WRuCo$_{2}$ (I-4m2) was studied in r2SCAN, where its volume equals 13 Å³ per atom.
Cs3AuCl2 (I4/mmm) was studied in r2SCAN, where its volume equals 45 Å³ per atom.
Within PET-OMAD-S (machine-learned potential), WAg$_{3}$ (Pmmm) is found to have a volume of 16 Å³ per atom.
L12 CrNi3 (Pm-3m) (-2% uniaxial strain along [001]) was studied in MS-PBEl, where its volume equals 11 Å³ per atom.
Nb$_{6}$SnIr (Pm-3) was studied in SCAN, where its volume equals 18 Å³ per atom.
Within r2SCAN, Mg$_{2}$Cd$_{2}$SSe$_{2}$Te (Amm2) is found to have a volume of 28 Å³ per atom.
Co$_{2}$Ag$_{3}$ (R-3m) was studied in PET-OMat-S (machine-learned potential), where its volume equals 15 Å³ per atom.
Within r2SCAN, SrInAlGe$_{2}$ (P3m1) is found to have a volume of 25 Å³ per atom.
Within r²SCAN+D4, In$_{3}$Al$_{3}$NP$_{5}$ (P3m1) is found to have a volume of 21 Å³ per atom.
Within PET-OMAD-S (machine-learned potential), magnesium cyanamide (MgCN$_{2}$) (P6$_{3}$/mmc) (P = 1.5 GPa) is found to have a volume of 11 Å³ per atom.
Within MACE-MPA-0 (machine-learned potential), Zn$_{2}$GeSiSb$_{4}$ (I-4) is found to have a volume of 29 Å³ per atom.
BiO2 (C2/c) was studied in PET-OMat-S (machine-learned potential), where its volume equals 15 Å³ per atom. Experimentally, BiO2 (C2/c) has a volume of 13.98 Å³/atom (diffraction).
Within HSE06, MgZn$_{2}$In$_{2}$Se$_{6}$ (P1) is found to have a volume of 27 Å³ per atom.
Within PET-OMat-S (machine-learned potential), 4H-silicon carbide is found to have a volume of 10 Å³ per atom. Measurements on SiC (27-layer polytype, R3m) find a volume of 10.34 Å³/atom (diffraction).
Within PBEsol, Li$_{2}$AlRhO$_{4}$ (P2/m) is found to have a volume of 9 Å³ per atom.
Within SevenNet-0 (machine-learned potential), HfTi$_{2}$InC (P4/mmm) is found to have a volume of 16 Å³ per atom.